DFT results

CsCoCl<sub>3</sub>·2H<sub>2</sub>O (Pcca) by r2SCAN+U → band gap pressure coefficient -26.5 meV/GPa, calculated dE_g/d ln V 0.52 eV, calculated hydrostatic deformation potential of the lowest direct gap (dE/d ln V) 0.45 eV, d(log moment)/d(log volume) 0.00, modulus of hydrostatic compression 19.6 GPa
Ag<sub>3</sub>F<sub>7</sub>Si (Cm) by DFT (r2SCAN) → band gap pressure coefficient 62.9 meV/GPa, calculated dE_g/d ln V -2.20 eV, calculated hydrostatic deformation potential of the lowest direct gap (dE/d ln V) -2.02 eV, modulus of hydrostatic compression 35.1 GPa
LaO<sub>4</sub>Sb (P2<sub>1</sub>/c) by DFT (r2SCAN) → band gap pressure coefficient 39.4 meV/GPa, calculated dE_g/d ln V -2.72 eV, calculated hydrostatic deformation potential of the lowest direct gap (dE/d ln V) -2.72 eV, modulus of hydrostatic compression 69.0 GPa
Cs<sub>2</sub>F<sub>6</sub>Ir (P-3m1) by DFT (r2SCAN) → band gap pressure coefficient -5.0 meV/GPa, calculated dE_g/d ln V 0.12 eV, calculated hydrostatic deformation potential of the lowest direct gap (dE/d ln V) 0.09 eV, d(log moment)/d(log volume) 0.03, modulus of hydrostatic compression 24.6 GPa
C20H16Cd2N10O16 (P-1) by r2SCAN+rVV10 → band gap pressure coefficient -91.6 meV/GPa, calculated dE_g/d ln V 1.87 eV, calculated hydrostatic deformation potential of the lowest direct gap (dE/d ln V) 1.98 eV, modulus of hydrostatic compression 20.4 GPa
In<sub>2</sub>O<sub>5</sub>V (Cmcm) by r2SCAN+U → band gap pressure coefficient -6.3 meV/GPa, calculated dE_g/d ln V 1.06 eV, calculated hydrostatic deformation potential of the lowest direct gap (dE/d ln V) 1.03 eV, d(log moment)/d(log volume) 0.51, modulus of hydrostatic compression 167 GPa
AgLaSSe<sub>2</sub>Sr (Cmcm) by r2SCAN+rVV10 → band gap pressure coefficient -33.5 meV/GPa, calculated dE_g/d ln V 1.72 eV, calculated hydrostatic deformation potential of the lowest direct gap (dE/d ln V) 0.98 eV, modulus of hydrostatic compression 51.3 GPa
C<sub>18</sub>H<sub>22</sub>N<sub>4</sub>O<sub>4</sub> (P-1) by r2SCAN+rVV10 → band gap pressure coefficient -67.7 meV/GPa, calculated dE_g/d ln V 0.93 eV, calculated hydrostatic deformation potential of the lowest direct gap (dE/d ln V) 1.13 eV, modulus of hydrostatic compression 13.7 GPa
C10H4O2S2 (P21/c) by r2SCAN+rVV10 → band gap pressure coefficient -196 meV/GPa, calculated dE_g/d ln V 2.97 eV, calculated hydrostatic deformation potential of the lowest direct gap (dE/d ln V) 1.80 eV, modulus of hydrostatic compression 15.2 GPa
BaCr<sub>2</sub>MnO<sub>8</sub> (P-3m1) by r2SCAN+U → band gap pressure coefficient -65.8 meV/GPa, calculated dE_g/d ln V 4.01 eV, calculated hydrostatic deformation potential of the lowest direct gap (dE/d ln V) 4.05 eV, d(log moment)/d(log volume) -0.10, modulus of hydrostatic compression 60.9 GPa
F<sub>2</sub>O<sub>5</sub>Sb<sub>4</sub> (P2<sub>1</sub>/c) by r2SCAN+rVV10 → band gap pressure coefficient -112 meV/GPa, calculated dE_g/d ln V 1.90 eV, calculated hydrostatic deformation potential of the lowest direct gap (dE/d ln V) 1.77 eV, modulus of hydrostatic compression 17.0 GPa
CdC7H2O6·3H2O (P1) by DFT (r2SCAN) → band gap pressure coefficient -65.2 meV/GPa, calculated dE_g/d ln V 1.31 eV, calculated hydrostatic deformation potential of the lowest direct gap (dE/d ln V) 1.22 eV, modulus of hydrostatic compression 20.0 GPa
C12H12AgN3O5 (P-1) by r2SCAN+rVV10 → band gap pressure coefficient 1.0 meV/GPa, calculated dE_g/d ln V -0.02 eV, calculated hydrostatic deformation potential of the lowest direct gap (dE/d ln V) -0.19 eV, modulus of hydrostatic compression 16.9 GPa
CrF<sub>6</sub>Sr<sub>2</sub> (P4<sub>2</sub>/mnm) by r2SCAN+U → band gap pressure coefficient -15.1 meV/GPa, calculated dE_g/d ln V 1.02 eV, calculated hydrostatic deformation potential of the lowest direct gap (dE/d ln V) 1.02 eV, d(log moment)/d(log volume) 0.01, modulus of hydrostatic compression 67.2 GPa
C<sub>21</sub>H<sub>30</sub>AgF<sub>6</sub>Sb (R3) by r2SCAN+rVV10 → band gap pressure coefficient -113 meV/GPa, calculated dE_g/d ln V 1.55 eV, calculated hydrostatic deformation potential of the lowest direct gap (dE/d ln V) 1.50 eV, modulus of hydrostatic compression 13.7 GPa
Zn(NH<sub>3</sub>)CO<sub>3</sub> (Pna2<sub>1</sub>) by r2SCAN+rVV10 → band gap pressure coefficient 64.8 meV/GPa, calculated dE_g/d ln V -1.47 eV, calculated hydrostatic deformation potential of the lowest direct gap (dE/d ln V) -1.47 eV, modulus of hydrostatic compression 22.7 GPa
Ni<sub>2</sub>O<sub>4</sub>Si spinel by r2SCAN+U → band gap pressure coefficient 7.0 meV/GPa, calculated dE_g/d ln V -1.57 eV, calculated hydrostatic deformation potential of the lowest direct gap (dE/d ln V) -1.47 eV, d(log moment)/d(log volume) 0.04, modulus of hydrostatic compression 225 GPa [expt.: bulk modulus = 227 GPa (single crystal, single-crystal X-ray diffraction in a diamond cell)]
Ag<sub>2</sub>BaSSe (I4cm) by r2SCAN+rVV10 → band gap pressure coefficient -39.2 meV/GPa, calculated dE_g/d ln V 1.66 eV, calculated hydrostatic deformation potential of the lowest direct gap (dE/d ln V) 1.17 eV, modulus of hydrostatic compression 42.3 GPa
GeSb<sub>2</sub>Sr<sub>2</sub> (P2<sub>1</sub>/c) by r2SCAN+rVV10 → band gap pressure coefficient -12.1 meV/GPa, calculated dE_g/d ln V 0.44 eV, calculated hydrostatic deformation potential of the lowest direct gap (dE/d ln V) 0.04 eV, modulus of hydrostatic compression 36.3 GPa
Cd3(BO3)2 (Pnnm) by DFT (r2SCAN) → band gap pressure coefficient 29.3 meV/GPa, calculated dE_g/d ln V -3.71 eV, calculated hydrostatic deformation potential of the lowest direct gap (dE/d ln V) -3.71 eV, modulus of hydrostatic compression 127 GPa
F<sub>6</sub>NiSr<sub>2</sub> (P4<sub>2</sub>/mnm) by r2SCAN+U → band gap pressure coefficient 4.9 meV/GPa, calculated dE_g/d ln V -0.36 eV, calculated hydrostatic deformation potential of the lowest direct gap (dE/d ln V) -0.94 eV, d(log moment)/d(log volume) -0.02, modulus of hydrostatic compression 73.5 GPa
BCa<sub>3</sub>I<sub>3</sub>N<sub>2</sub> (R32) by r2SCAN+rVV10 → band gap pressure coefficient 56.5 meV/GPa, calculated dE_g/d ln V -1.46 eV, calculated hydrostatic deformation potential of the lowest direct gap (dE/d ln V) -2.15 eV, modulus of hydrostatic compression 25.9 GPa
β-Ni2As2O7 (C2/m) by r2SCAN+U → band gap pressure coefficient 23.5 meV/GPa, calculated dE_g/d ln V -3.07 eV, calculated hydrostatic deformation potential of the lowest direct gap (dE/d ln V) -3.77 eV, d(log moment)/d(log volume) 0.05, modulus of hydrostatic compression 131 GPa
BaCaPb (Pnma) by DFT (r2SCAN) → band gap pressure coefficient -25.6 meV/GPa, calculated dE_g/d ln V 0.70 eV, calculated hydrostatic deformation potential of the lowest direct gap (dE/d ln V) 0.84 eV, modulus of hydrostatic compression 27.6 GPa
ScAsO3 (R3m) by DFT (r2SCAN) → band gap pressure coefficient -11.7 meV/GPa, calculated dE_g/d ln V 0.99 eV, calculated hydrostatic deformation potential of the lowest direct gap (dE/d ln V) -0.19 eV, modulus of hydrostatic compression 84.6 GPa
Al<sub>2</sub>As<sub>2</sub>Sr (P2/m) by DFT (r2SCAN) → band gap pressure coefficient -22.5 meV/GPa, calculated dE_g/d ln V 1.30 eV, calculated hydrostatic deformation potential of the lowest direct gap (dE/d ln V) 0.75 eV, modulus of hydrostatic compression 57.5 GPa
LaRhSe<sub>3</sub> (Pnma) by DFT (r2SCAN) → band gap pressure coefficient -1.0 meV/GPa, calculated dE_g/d ln V 0.08 eV, calculated hydrostatic deformation potential of the lowest direct gap (dE/d ln V) 0.12 eV, modulus of hydrostatic compression 84.1 GPa
BaSnTe<sub>2</sub> (P2<sub>1</sub>/c) by r2SCAN+rVV10 → band gap pressure coefficient -207 meV/GPa, calculated dE_g/d ln V 3.35 eV, calculated hydrostatic deformation potential of the lowest direct gap (dE/d ln V) 2.29 eV, modulus of hydrostatic compression 16.2 GPa
In2Sn2Te5 (C2/m) by r2SCAN+rVV10 → band gap pressure coefficient -320 meV/GPa, calculated dE_g/d ln V 6.37 eV, calculated hydrostatic deformation potential of the lowest direct gap (dE/d ln V) 4.46 eV, modulus of hydrostatic compression 19.9 GPa
ramsdellite MnO<sub>2</sub> by r2SCAN+U → band gap pressure coefficient 18.7 meV/GPa, calculated dE_g/d ln V -2.37 eV, calculated hydrostatic deformation potential of the lowest direct gap (dE/d ln V) -2.37 eV, d(log moment)/d(log volume) 0.38, modulus of hydrostatic compression 127 GPa [expt.: MnO2 (pyrolusite, P42/mnm): bulk modulus = 260 GPa (isothermal)]
Ag<sub>6</sub>O<sub>7</sub>Si<sub>2</sub> (P2/c) by DFT (r2SCAN) → band gap pressure coefficient -10.6 meV/GPa, calculated dE_g/d ln V 0.87 eV, modulus of hydrostatic compression 81.7 GPa
GaMgS<sub>4</sub>Sc (Imma) by DFT (r2SCAN) → band gap pressure coefficient -2.1 meV/GPa, calculated dE_g/d ln V 0.17 eV, calculated hydrostatic deformation potential of the lowest direct gap (dE/d ln V) 0.17 eV, modulus of hydrostatic compression 82.8 GPa